DFT results

Task: estimate the vdW-DF-cx result for Mg5Ir6Al (Immm).
Answer: mean density of states in a window of roughly ±0.4 eV centred on EF 0.710 states/eV per atom

Q: What does HSE06 give for Co2Pt2Ni3Al7 (P4/mmm) ((001)-plane biaxial strain: +2%, cell clamped out of plane)?
A: The mean density of states in a window of roughly ±0.4 eV centred on EF is 0.292 states/eV per atom, the elastic strain energy is 11.66 meV per atom and the mean biaxial stress (tension positive) is 7.202 GPa.

Q: What does r²SCAN give for Fe2Ni3Ge (P-3m1) (under 4.5 GPa)?
A: The mean density of states in a window of roughly ±0.4 eV centred on EF is 0.672 states/eV per atom, the spin polarization near the Fermi level is -48.21 % and the max. atomic spin moment ms is 2.922 Bohr magnetons.

Q: What does AM05 give for LaY3Ag4O4 (I4mm) ((100)-plane biaxial strain: +1%)?
A: The mean density of states in a window of roughly ±0.4 eV centred on EF is 0.248 states/eV per atom.

Q: What does HSE06 give for AgAuCu3In (P3m1)?
A: The mean density of states in a window of roughly ±0.4 eV centred on EF is 0.242 states/eV per atom.

Q: What does PBEsol give for Fe2Co2Pd4As3P (Fmm2) (applied [010]–[001] shear of +2.4%)?
A: The mean density of states in a window of roughly ±0.4 eV centred on EF is 0.843 states/eV per atom, the elastic strain energy is 0.687 meV per atom and the stress in shear is 0.721 GPa.

Task: estimate the PBEsol result for ScVTa2O8 (P2).
Answer: mean density of states in a window of roughly ±0.4 eV centred on EF 0.303 states/eV per atom, spin polarization near the Fermi level 99.96 % and max. atomic spin moment ms 1.742 Bohr magnetons

Task: estimate the r²SCAN result for Ta2WSi3C6 (P3m1).
Answer: mean density of states in a window of roughly ±0.4 eV centred on EF 0.235 states/eV per atom

Task: estimate the SOGGA11 result for MnNi2Sb (P4/mmm).
Answer: mean density of states in a window of roughly ±0.4 eV centred on EF 0.815 states/eV per atom and max. atomic spin moment ms 3.167 Bohr magnetons

Task: estimate the PBEsol result for Zr4HfTaMo2C8 (C2/m) ((001)-plane biaxial strain: +2%, cell clamped out of plane).
Answer: mean density of states in a window of roughly ±0.4 eV centred on EF 0.354 states/eV per atom, elastic strain energy 18.38 meV per atom and mean biaxial stress (tension positive) 12.26 GPa

Task: estimate the PBEsol result for W2Ru7Co3 (Pm).
Answer: mean density of states in a window of roughly ±0.4 eV centred on EF 0.895 states/eV per atom, spin polarization near the Fermi level -0.62 % and max. atomic spin moment ms 0.563 Bohr magnetons

Task: estimate the PBEsol result for Pb2CdSnTe4 (Cccm) ([100] axis strained uniaxially by +0.8%).
Answer: mean density of states in a window of roughly ±0.4 eV centred on EF 0.135 states/eV per atom, elastic strain energy 0.278 meV per atom and applied uniaxial stress (σ > 0 for tension) 0.392 GPa

In experiments on unstrained CrB2 (hexagonal C32 (AlB2-type), P6/mmm), the ordered moment is 0.5 μB (single crystal, for Cr, neutron scattering).
Q: What does rVV10 give for AlB2-type chromium diboride ([0001] axis strained uniaxially by -1%)?
A: The mean density of states in a window of roughly ±0.4 eV centred on EF is 0.694 states/eV per atom, the max. atomic spin moment ms is 1.329 Bohr magnetons, the elastic strain energy is 0.765 meV per atom and the applied uniaxial stress (σ > 0 for tension) is -3.260 GPa.

Q: What does HSE06 give for Ta2Ir5RuGe4 (I4/mmm) ((001)-plane biaxial strain: +2.4%, cell clamped out of plane)?
A: The mean density of states in a window of roughly ±0.4 eV centred on EF is 0.343 states/eV per atom, the elastic strain energy is 31.02 meV per atom and the mean biaxial stress (tension positive) is 13.27 GPa.

Q: What does SG4 give for In3B3N4As2 (Amm2)?
A: The mean density of states in a window of roughly ±0.4 eV centred on EF is 0.190 states/eV per atom.

Q: What does r²SCAN+rVV10 give for NbWSe2Te2 (P3m1) ((0001)-plane biaxial strain: -0.5%) (remark: doubtful: the average over energy may be far from the value at the Fermi level itself, and can even change the other way)?
A: The mean density of states in a window of roughly ±0.4 eV centred on EF is 0.445 states/eV per atom.

Task: estimate the PBEsol result for MoPt2Cd (P4/mmm).
Answer: mean density of states in a window of roughly ±0.4 eV centred on EF 0.550 states/eV per atom

Task: estimate the optB88-vdW result for Ta2Ni5Pd5 (Pmmm) (-2% uniaxial strain along [010]).
Answer: mean density of states in a window of roughly ±0.4 eV centred on EF 0.762 states/eV per atom

Q: What does LDA give for C3H6N10Te3 (P1) (under 2 GPa)?
A: The mean density of states in a window of roughly ±0.4 eV centred on EF is 0.140 states/eV per atom.

Q: What does r²SCAN give for AuBiCo6In4 (P3m1)?
A: The mean density of states in a window of roughly ±0.4 eV centred on EF is 0.691 states/eV per atom, the spin polarization near the Fermi level is -47.54 % and the max. atomic spin moment ms is 2.176 Bohr magnetons.

Q: What does r²SCAN give for Hf3NbO8 (Cmmm) (remark: doubtful: a missing or small moment may come from starting with too little spin, or none)?
A: The mean density of states in a window of roughly ±0.4 eV centred on EF is 0.410 states/eV per atom.

Q: What does PBEsol give for GdPdBi (P4/nmm)?
A: The mean density of states in a window of roughly ±0.4 eV centred on EF is 0.797 states/eV per atom, the spin polarization near the Fermi level is -29.54 %, the max. atomic spin moment ms is 6.866 Bohr magnetons and the energy relative to the ordered F-43m structure is 486.9 meV per atom.

Q: What does r²SCAN+D3(BJ) give for C14H10N4S4 (C2/m)?
A: The mean density of states in a window of roughly ±0.4 eV centred on EF is 0.169 states/eV per atom.

Task: estimate the LDA result for AlInBi4Se8 (P2/m) (+2% uniaxial strain along [100]).
Answer: mean density of states in a window of roughly ±0.4 eV centred on EF 0.383 states/eV per atom

Q: What does LDA give for MnHg3Se4 (P-43m) (moments aligned ferromagnetically)?
A: The mean density of states in a window of roughly ±0.4 eV centred on EF is 0.142 states/eV per atom, the spin polarization near the Fermi level is 6.40 % and the max. atomic spin moment ms is 3.868 Bohr magnetons.

Task: estimate the GAM result for V2Ta3Si4 (P21/c).
Answer: mean density of states in a window of roughly ±0.4 eV centred on EF 0.641 states/eV per atom

Task: estimate the r²SCAN+rVV10 result for NiVO4 (C2/m).
Answer: mean density of states in a window of roughly ±0.4 eV centred on EF 0.197 states/eV per atom, spin polarization near the Fermi level 94.48 % and max. atomic spin moment ms 0.922 Bohr magnetons

Task: estimate the PBEsol result for Mn2Hf2CSi2 (I4/mmm) (moments aligned ferromagnetically).
Answer: mean density of states in a window of roughly ±0.4 eV centred on EF 0.667 states/eV per atom, spin polarization near the Fermi level -13.65 % and max. atomic spin moment ms 0.730 Bohr magnetons

Task: estimate the HISS result for Zr4Pt4SiGe3 (Pm).
Answer: mean density of states in a window of roughly ±0.4 eV centred on EF 0.117 states/eV per atom

Task: estimate the PBEsol+SOC result for BaLaP2O8 (P-3m1).
Answer: mean density of states in a window of roughly ±0.4 eV centred on EF 0.782 states/eV per atom

Q: What does PBEsol give for CoNi3Si4 (Pmc21) (-4.5% biaxial strain in the (001) plane)?
A: The mean density of states in a window of roughly ±0.4 eV centred on EF is 0.290 states/eV per atom, the elastic strain energy is 44.28 meV per atom and the mean biaxial stress (tension positive) is -13.36 GPa.

Task: estimate the PBEsol result for Ru3Pt2PdNi6 (Pmm2).
Answer: mean density of states in a window of roughly ±0.4 eV centred on EF 1.683 states/eV per atom